Crystal	Symmetry	Case	Method	Remark	Result	experiment
BaTa3O8	P21/m	-	PBEsol	-	average distance from the Ta site to its first coordination shell 1.879 Å	-
NiSc3	Cmcm	biaxially strained by -4.5% in the (001) plane	PBEsol	-	atomic volume 19 Å³ per atom	-
PbSnGePAs	P1	on the lattice of CdSnGePAs	optB86b-vdW	-	electronic density of states near the Fermi level (within about 0.2 eV) 0.358 states/eV per atom	-
AuCs3Ge4	Pmmn	-1% axial strain in the [010] direction	r²SCAN	doubtful	hole effective mass (harmonic mean over directions) 0.463 m_0	-
CeMgOP	R-3m	-	MACE-MPA-0 (machine-learned potential)	-	heat of formation -2.0 eV/atom	-
FePd3	Pmmn	spins 90° spiral	LDA	-	magnetic moment per atom 0.0 μB per atom	FePd3 (Pm-3m): saturation moment per atom = 1.09 μB (experimental moment per formula unit)
CdSe4Te2Zn5	P31m	biaxially strained by +1.6% in the (0001) plane, cell otherwise fixed	PBEsol	-	hole effective mass (harmonic mean over directions) 0.212 m_0; ΔE vs. the undeformed cell 4.738 meV/atom; mean in-plane stress σ∥ (positive = tensile) 2.008 GPa	-
C2H4O2SSe	Pc	at 3 GPa	PET-OMat-S+D3(BJ) (machine-learned potential)	without LO-TO splitting	highest phonon wavenumber at q = 0 (without LO–TO splitting) 3158 cm-1	-